According to B1WC, trigonal cesium hexafluoromanganate(IV) (Cs2MnF6) (P-3m1) ((0001) plane strained biaxially by -2%) has a total magnetic moment per atom of 0.3 μB/atom.

According to DFT (r2SCAN), orthorhombic Si4Ge3Sn (Pmm2) ((010) plane strained biaxially by +4.5%) has a lowest zone-center optical phonon frequency (negative if imaginary) of 79.55 1/cm.

According to DFT (PBEsol), rhombohedral KTcCl6 (R-3m) (under +3.38% shear between [1-100] and [11-20]) has a mean density of states in a window of roughly ±0.2 eV centred on E_F of 1.297 states/eV per atom, an E_strained − E_unstrained of 0.197 meV per atom and a shear stress τ of 0.093 GPa.

At the OFR2 level, Sr2FeO4 (I4/mmm) (spins parallel) shows a mean density of states in a window of roughly ±0.4 eV centred on E_F of 0.331 states/eV per atom, a spin polarization near the Fermi level of -50.87 % and a largest local spin magnetic moment μ_spin of 2.840 μ_B. As measured, Sr2FeO4 (I4/mmm) has an ordered moment of 2.65 μB (for Fe, 1.8 K, neutron powder diffraction).